Zr₈CuAgGa₂ in P422
functional: PET-OMat-S (machine-learned potential)
polycrystalline shear modulus in the Voigt-Reuss-Hill approximation: 26.29 GPa
Hill Young's modulus EH: 72.25 GPa
highest zone-center phonon frequency of the computed cell: 238.6 cm^-1
enthalpy of mixing ΔH_mix from the I422 end members Zr₄CuGa and Zr₄AgGa: -0.301 meV atom⁻¹
Poisson's ratio νH in the Hill approximation: 0.374
speed of sound (longitudinal, polycrystalline): 4.305 km s⁻¹

LaZrNi4Ga2 in P-6m2
functional: AM05
DOS within ~0.2 eV of EF: 0.743 states/eV per atom

wurtzite magnesium monosulfide in P6₃mc
functional: DFT-HSE06
calculated band gap: 4.56 eV

Pd₂AuZn₃ in P4/mmm
functional: DFT-PBEsol
DOS within ~0.2 eV of EF: 0.275 states/eV per atom

KCoO2 in P4/nmm, -1% biaxial strain in the (001) plane
functional: DFT-r2SCAN
remark: not the ground state
lowest zone-center optical phonon frequency (negative if imaginary): 101.1 cm^-1

Hf3S3Se2Te in P3m1, +2.25% biaxial strain in the (0001) plane
functional: MS0
remark: doubtful: the gap is so narrow that the bands may be crossed or inverted
calculated band gap: 0.02 eV

K₂CaGe₂S₄ in C2/m
functional: DFT-PBEsol
remark: doubtful
average high-frequency dielectric constant: 6.979
n∞ (orientational average): 2.642

HfZrGa in P6₃/mmc
functional: PET-OMat-S (machine-learned potential)
remark: without LO-TO splitting
highest phonon wavenumber at q = 0 (without LO–TO splitting): 191 cm^-1

B-type scandium sesquioxide, -0.75% uniaxial strain along [001]
functional: DFT-HSE06
calculated smallest direct gap: 5.532 eV
measured: unstrained Sc2O3 (Ia-3): band gap = 6.0 eV (approximate)

Mg₆SSe₂Te₃ in Pm
functional: DFT (LDA)
directionally averaged hole effective mass (harmonic mean): 0.668 m_0

Sc₃Zn₂Ga in P4/mmm
functional: SevenNet-0 (machine-learned potential)
enthalpy of formation: -0.48 eV atom⁻¹

BaGa₂S₂Se₂ in Cccm
functional: DFT (LDA)
remark: doubtful: it includes the strain energy of another functional's geometry
enthalpy of formation: -1.17 eV atom⁻¹

Ba2PtZn in Amm2
functional: PET-OMAD-S (machine-learned potential)
atomic volume: 30.6 A^3/atom

Sc₂TiAlN in P4/mmm
functional: DFT-r2SCAN
phonon resistivity ρph perpendicular to c at T = 300 K: 34.55 uOhm cm
phonon-limited electrical resistivity ρc at 300 K: 36.30 uOhm cm
total EPC strength λ: 0.411
electron mean free path (EMFP) at 300 K: 4.047 nm

Lu3HfPd4 in Cm
functional: vdW-DF-cx
DOS within ~0.2 eV of EF: 0.565 states/eV per atom

Ca₂Al₂Se₅ in P-3m1
functional: HSE06+D3
a-axis length: 4.006 Å
lattice parameter c: 16.84 Å
density: 3.754 g/cm3
average nearest-neighbor distance: 2.526 Å
distance from calcium to the closest atom in its first coordination shell: 2.848 Å
maximum distance from Ca to its first-shell neighbors: 2.911 Å

Cd₇S₅Te₂ in R3m
functional: DFT-r2SCAN
calculated smallest direct gap: 0.234 eV

Ba2FeGa in R3m
functional: DFT-r2SCAN
enthalpy of formation: -0.01 eV atom⁻¹

ScAgO₂ in P6₃/mmc, +1% biaxial strain in the (0001) plane
functional: DFT-HSE06
calculated band gap: 3.45 eV
measured: unstrained ScAgO2 (R-3m): optical gap = 3.8 eV (powder, diffuse reflectance)

SrMg₂Y in Fm-3m
functional: DFT-PBEsol
lowest zone-center optical phonon frequency (negative if imaginary): 117.8 cm^-1
electron mean free path (EMFP) at 300 K: 3.979 nm

L11 PdAg
functional: OFR2
DOS within ~0.2 eV of EF: 0.478 states/eV per atom
mean Fermi velocity ⟨vF⟩: 6.497 10⁵ m/s

MgHgSe₂ in P3m1
functional: WC
atomic volume: 28.1 A^3/atom

ScAl₂GaN₄ in Pmm2
functional: PET-MAD-S 1.6 (machine-learned potential)
lowest zone-center optical phonon frequency (negative if imaginary): 159.3 cm^-1

CaPdAg4 in F-43m, +1% biaxial strain in the (111) plane
functional: SCAN
DOS within ~0.2 eV of EF: 0.266 states/eV per atom